PBEsol predicts that a neutral O interstitial in La4SbP2Se [P2/m] (32-atom cell) has an electronic DOS in a window of about ±0.4 eV centered on the Fermi energy of 0.225 states/eV per atom.
PBEsol predicts that AgCuNiSn [P2₁/m, No. 11] has an electronic DOS in a window of about ±0.2 eV centered on the Fermi energy of 0.402 states/eV per atom.
SevenNet-l3i5 (machine-learned potential) gives the (10-10) face of C14 NbMn₂ (8.2 Å thick) a specific surface energy of 2.3 J/m^2.
r²SCAN predicts that Ta₂CN [P-6m2, No. 187] has a ΔH_f of -0.8 eV per atom.
LDA gives the (010) surface of Li2BrI [Cm] (10.8 Å film) an ionization potential (IP) of 6.6 eV.
N12 gives the (010) face of NbMo₄ [Fmmm, No. 69] (6.7 Å thick) an electronic DOS in a window of about ±0.2 eV centered on the Fermi energy of 1.009 states/eV per atom.
r²SCAN gives ScFe6Ge4 [R-3m] (remark: not the ground state) a unit-cell edge length a of 5.090 Å and a c-axis lattice parameter of 20.16 Å. In the lab, it shows a = 5.071 Å (295 K, powder X-ray diffraction).
BEEF-vdW predicts that selenium-site antimony (Sb(Se)) (next to 1 Cu) in CsLa₂CuSe₄ [Cmcm, No. 63] (1 out of 16) has a total spin magnetic moment of the cell of 1.001 μB and a maximum site-projected spin moment of 0.198 μB.
r²SCAN gives Ru8Si9Ge3 [C2] (remark: doubtful: the cells may differ in a second way, such as a distortion that only some of them made, so their differences needn't come from the stated change) a direction-averaged hole mass m_h (harmonic mean) of 0.313 m₀.
BEEF-vdW predicts that La2ZnCd2Ga2 [Cm] (remark: doubtful: it includes the strain energy of another functional's geometry) has a ΔH_f of -0.4 eV per atom.
r²SCAN gives magnesium-site lithium (Li(Mg)) in Mg₂C₃ [C2/m, No. 12] (1 out of 24) a unit-cell edge length a of 4.712 Å, a cell length b of 4.683 Å, a c-axis lattice parameter of 5.096 Å, an average distance from the impurity site to the 6 nearest atoms of 2.393 Å and a lattice volume change on a per-atom basis of 0.250 %.
r²SCAN predicts that the (11-20) face of MnFePdNi [P3m1, No. 156] (5.1 Å thick) has a calculated band gap E_g of 0.0 eV.